First-principles data

Compound; Symmetry; Case; Method; Computed band gap [eV]; experiment
Sr2CuGaO3S; P4/nmm; shear strain of +5.4% between the [001] and [110] directions; r2SCANh; 1.89; unstrained Sr2CuGaO3S (P4/nmm): band gap 2.43 eV (powder, diffuse reflectance)
cinnabar (HgS); P3_221; shear strain of +3% between the [1-100] and [11-20] directions; SCAN0; 3.36; unstrained HgS (α (cinnabar, hexagonal), P3121): band gap 2.0 eV
Cs2NaCrF6; Fm-3m; -; LDA+U; 3.27; -
Cs4Mg2Cd2BiSb3; Fmm2; at 1.5 GPa; HSE06; 0.64; -
La3AgO6; P2/m; -; r2SCAN+rVV10; 1.37; -
Mo5Al2C2N; R-3m; at 15 GPa; PBEsol; 0.00; -
WPt6Ga; P4/mmm; -; HSE03; 0.00; -
MnCo4Al2Cd; Pmmm; -; PBEsol; 0.00; -
CaLa5S8; I-4; -; BLYP; 0.00; -
Zr2TiS2Se4; P3m1; (0001) biaxial strain, ε = +2%; HSEsol; 0.76; -
CdIn4P4S; R3m; (0001) biaxial strain, ε = -1%; PBEsol; 0.47; -
MgMoO4; C2/c; -; HSE06; 4.15; MgMoO4 (C2/m): optical gap 4.97 eV (the energy at which the edge's Urbach tails converge, from 100 to 500 K, by optical absorption, on a single crystal)
Ti4SnC2Se; P-6m2; -; SCAN; 0.00; -
Hf5MoCo4; P4/mmm; +4.5% shear strain between [100] and [001]; PBEsol; 0.00; -
Ti3Si2O; C2/m; -; HSE12s; 0.00; -
HfN; P6_3/mmc; uniaxial strain ε = -2.25% along [0001]; GW (G0W0@PBE); 0.00; unstrained HfN (Fm-3m): band gap 0 eV (a metal, no gap)
MgAg5Zn2; I4/mmm; -; r2SCAN-L; 0.00; -
La2Ni4Sb2CN; C2/m; +1.5% uniaxial strain along [010]; HSE06; 0.00; -
C4H5BrClN3; P-1; +4.5% biaxial strain in the (001) plane; HISS; 4.15; -
B7N3P3As; Imm2; at 12 GPa; HSE06; 1.00; -
Al2W3O12; Pbcn; -; DD-r2SCANH; 7.92; -
wurtz-stannite AgCd2GaS4; -; (001) biaxial strain, ε = -1.5%; HSE06; 2.22; unstrained AgCd2GaS4 (orthorhombic, Pmn21): optical gap 2.15 eV (300 K)
SnPt2S3Se3; P3m1; -2.4% (0001) biaxial strain, out-of-plane dimension fixed; DD-RSH-CAM+SOC; 1.06; -
P4S9; P2_1/c; -; r2SCAN+D4; 2.85; -